HSE06 run on chalcopyrite MgSiP2 (I-42d), Cd replacing Mg, 1/16 substitution finished: cell length a = 5.716 Å, unit-cell edge length c = 10.20 Å, mean distance between the dopant and its 4 nearest neighbours = 2.576 Å, ΔV/V (per-atom volumes) = 0.130 %
vdW-DF2 run on fergusonite LaNbO4, Lu replacing Nb, 1/4 substitution finished: theoretical maximum bandgap in the neighbourhood of the Fermi energy = 3.466 eV, theoretical E_LUMO − E_HOMO = 0.110 eV; vs expt.: LaNbO4 (C2/c): optical gap = 4.35 eV (from a fit that allows for excitons, at an unstated temperature, by diffuse reflectance, on a powder)